compound	symmetry	case	measured	functional	calculated band gap [eV]
Ti2CdMgN4	Pc, no. 7	-	-	GGA-PBEsol	2.26
MoV2Te6	C2/m, no. 12	atomically thin sheet, 2L	-	HSE06+D3(BJ)	0.00
Pd2PtGe2	Cmc21	-	-	r²SCAN	0.00
PbSbO2I	Cmcm, no. 63	(1 0 0) slab, 11.5 Å thick film	bulk PbSbO2I (alloy, I4/mmm): band gap 2.48 eV (UV/Vis diffuse reflectance)	BEEF-vdW	1.63
Ag5F6	C2/m, no. 12	(0 1 0) slab, 4.9 Å thick film	-	HISS	0.00
MgSi2O5	Cmcm	(001) surface, 4.8 Å film	-	GGA-PBEsol	2.71
Sn2In	-	(001) surface slab, approximately 7 Å thick, with Pb on the outermost Sn sites	-	HSE	0.00
Y8FeGa2	C2/m	-	-	HSE03	0.00
PtCaGeSi2	I4mm, no. 107	-	-	DFT-LDA	0.00
SrB2C2	P4/mbm, no. 127	(1 0 0) slab, 5.4 Å thick film	-	HSEsol+SOC	2.18
Al2Y4La	-	(11-20) surface slab, roughly 8 angstroms thick, using the ordered phase's crystallographic axes	-	HSE12	0.00
BiSc2La2Sb	I4mm, no. 107	(1 0 0) slab, 4.5 Å thick film	-	vdW-DF3-opt2	0.00